Simulation summary

At the HSE level, Ti2AlN (R3m) shows a N(E) within ~0.4 eV of E_F of 0.333 states/eV per atom.

According to r2SCAN+SOC, YScHf₂Ag₂ (#2) has a N(E) within ~0.4 eV of E_F of 0.802 states/eV per atom.

At the LDA level, CrRh₂Pt (#12) shows a N(E) within ~0.4 eV of E_F of 1.110 states/eV per atom, a spin polarization near the Fermi level of 42.60 % and a largest on-site spin moment of 2.161 Bohr magnetons.

At the GGA-PBEsol level, Sc3HfZr2Ni6 (C2/m) (+2% biaxial strain in the (001) plane) shows a N(E) within ~0.4 eV of E_F of 0.888 states/eV per atom, an energy difference ΔE with respect to the unstrained lattice of 6.125 meV/atom and a half-trace of the in-plane stress tensor (compression negative) of 2.917 GPa.

At the r²SCAN level, ordered Sr₀.₅Ca₀.₅La₂CSn (#139) shows a N(E) within ~0.4 eV of E_F of 0.289 states/eV per atom and a max. Γ phonon freq. (computed cell) of 426.7 1/cm.

According to GGA-PBEsol, PbWO₃ (#221) has a N(E) within ~0.4 eV of E_F of 0.410 states/eV per atom and a max. Γ phonon freq. (computed cell) of 706.3 1/cm.

According to HSE, Ta3Nb5Mo4 (I4/mmm) has a N(E) within ~0.4 eV of E_F of 0.783 states/eV per atom, a max. Γ phonon freq. (computed cell) of 247.9 1/cm and a ΔE_mix vs. P4/mmm Ta₂Mo and P4/mmm Nb₂Mo of 0.223 meV/atom.

At the r²SCAN level, L10 FePt (#123) shows a N(E) within ~0.4 eV of E_F of 0.613 states/eV per atom, a spin polarization near the Fermi level of -54.40 % and a largest on-site spin moment of 3.288 Bohr magnetons. Measurements on FePt (P4/mmm) find an ordered moment of 2.8 μB (for Fe, by neutron diffraction, on a bulk sample).

At the HSE level, MgHf2In3 (P2/m) shows a N(E) within ~0.4 eV of E_F of 0.312 states/eV per atom.

At the GGA-PBEsol level, Mg₂RuGa₃ (#166) shows a N(E) within ~0.4 eV of E_F of 0.398 states/eV per atom.

According to r²SCAN, NiPd₃Si₈ (#221) has a N(E) within ~0.4 eV of E_F of 0.291 states/eV per atom.

According to GGA-PBEsol, Ca2MgIn3Zn6 (I4mm) has a N(E) within ~0.4 eV of E_F of 0.368 states/eV per atom and a max. Γ phonon freq. (computed cell) of 219.1 1/cm.

At the BEEF-vdW level, CoAg₇ (#69) shows a N(E) within ~0.4 eV of E_F of 0.456 states/eV per atom and a largest on-site spin moment of 1.886 Bohr magnetons.

At the HSE level, Mn₂C (#58) (remark: doubtful) shows a N(E) within ~0.4 eV of E_F of 0.233 states/eV per atom, a spin polarization near the Fermi level of -46.47 % and a largest on-site spin moment of 3.129 Bohr magnetons.

According to rev-vdW-DF2, HfTa₃In₈ (#139) has a N(E) within ~0.4 eV of E_F of 0.454 states/eV per atom.

According to r2SCAN+D3(BJ), SnHfV2S8 (P2/m) has a N(E) within ~0.4 eV of E_F of 0.376 states/eV per atom, a spin polarization near the Fermi level of 78.58 % and a largest on-site spin moment of 1.236 Bohr magnetons.